First-principles data

CoPtCu₅ in No. 8, +2% biaxial strain parallel to (001), zero out-of-plane strain by vdW-DF-cx => magnetization M 0.24 μB per atom
ZrPt₆Al in No. 123 by LDA (remark: doubtful: it includes the strain energy of another functional's geometry) => E_form -0.90 eV/atom
Cu₂AlBO₄ in No. 82 by r2SCAN => computed electronic band gap 0.52 eV
ZrInAl₂ in No. 123 by vdW-DF2 (remark: doubtful) => Fermi-surface average of vF 5.933 10⁵ m/s
PdTaF₆ in No. 225 by optB88-vdW => computed electronic band gap 0.00 eV
Pt₂P in No. 140, keeping the Ni₂P lattice by HSE06 => electronic DOS in a window of about ±0.4 eV centered on the Fermi energy 0.307 states/eV per atom
BaSrAl₄O₈ in No. 162 by rigid-ion Morse (force field) => elastic modulus C44 47.27 GPa, Poisson's ratio (Voigt–Reuss–Hill average) 0.298, vL (polycrystal) 6.140 km s⁻¹, shear sound speed (polycrystalline) 3.296 km s⁻¹, Debye temperature from elastic constants 465.6 K
ZrAu₈ in No. 139 by r2SCAN => electronic DOS in a window of about ±0.2 eV centered on the Fermi energy 0.492 states/eV per atom
CdNb₂O₆ (cadmium metaniobate) in No. 12, -3.6% biaxial strain parallel to (001), zero out-of-plane strain by r2SCAN => energy at which optical absorption first reaches 10 per micrometre 4.521 eV, reflectance at 589 nm 15.01 %, 589 nm refractive index 2.265, optical extinction coefficient at a wavelength of 589 nm 0.000, 193 nm refractive index 2.238, optical extinction coefficient at a wavelength of 193 nm 1.422
ZrNb₅C₄ in No. 156 by PET-OMAD-S (machine-learned potential) => lowest q = 0 optical phonon frequency ν_opt (minus sign if imaginary) -53.27 cm^-1
Mn₃Co₄Si in No. 139 by optPBE-vdW => electronic DOS in a window of about ±0.2 eV centered on the Fermi energy 0.577 states/eV per atom, spin polarization ratio near the Fermi energy 97.85 %, highest spin magnetic moment among all atomic sites 2.923 μB
Hf₆TlGaN in No. 216 by r2SCAN => electronic DOS in a window of about ±0.2 eV centered on the Fermi energy 0.808 states/eV per atom
MgSnTe₂ in No. 129 by PBEsol => incompressibility 48 GPa
Mo₃S₅Se in No. 146 by rev-vdW-DF2 => average volume per atom 18.6 Å³ per atom
Ba₃S in No. 67 by r2SCAN+D3(BJ) => electronic DOS in a window of about ±0.2 eV centered on the Fermi energy 0.686 states/eV per atom
Ti2InN in P63/mmc by WC => electronic DOS in a window of about ±0.2 eV centered on the Fermi energy 0.553 states/eV per atom
MnCo₂In in No. 225 by optB88-vdW => magnetization M 1.08 μB per atom
Ru3ZnSi2 in P4/mmm by PET-OMat-S (machine-learned potential) (remark: without LO-TO splitting) => maximum zone-center phonon frequency (no LO-TO splitting) 367 cm^-1
body-centered cubic niobium by ADP (force field) => average volume per atom 17.7 Å³ per atom [observed: volume = 18.56 Å³/atom (diffraction)]
Bi₃GaS₃Te₃ in No. 6 by r2SCAN+rVV10 => lattice parameter a 7.130 Å, cell parameter along the b axis 4.118 Å, unit-cell edge length c 10.63 Å, ρ 6.551 g/cm3, average nearest-neighbor distance 2.678 Å, lattice angle β of the conventional cell 107.2 °
full-Heusler VCo₂Ga by PBEsol => ρ 8.628 g/cm3, average nearest-neighbor distance 2.461 Å, lattice parameter a 5.684 Å, average distance from the Ga site to its 8 nearest neighbors 2.461 Å [observed: a = 5.779 Å (Heusler)]
Cs₂LiAlH₆ in No. 225 by PBEsol => 193 nm refractive index 1.367, optical extinction coefficient at a wavelength of 193 nm 1.139, polarization-averaged long-wavelength refractive index 2.037, optical anisotropy Δn (ne − no) 0.000
SiO₂ (silica) in No. 141 by r2SCAN => average volume per atom 8.5 Å³ per atom [observed: SiO2 (P3221): volume = 12.55 Å³/atom (diffraction)]
Ir₃PtPd₃Al in No. 15 by PBEsol (remark: without LO-TO splitting) => maximum zone-center phonon frequency (no LO-TO splitting) 280 cm^-1
InAl₇As₇P in No. 8 by PBEsol => computed min. direct gap 1.371 eV
Fe₂IrZn in No. 65, uud state by PBEsol => magnetization M 0.40 μB per atom
In4Al3P5As2 in R3m, at 2 GPa by HSE06 => ΔV/V0 -2.529 %
ThCu2As2 in P-3m1 by r2SCAN => E_form -0.76 eV/atom
PbGeIn₂F₁₀ in No. 5 by DSH => computed min. direct gap 6.638 eV
Ba₃Cu in No. 65 by HSE06 => average volume per atom 56.8 Å³ per atom
Mg₄ZnCdS₆ in No. 5 by r2SCAN => E_form -1.33 eV/atom
ScHfSb in No. 129 by HSEsol => electronic DOS in a window of about ±0.2 eV centered on the Fermi energy 0.581 states/eV per atom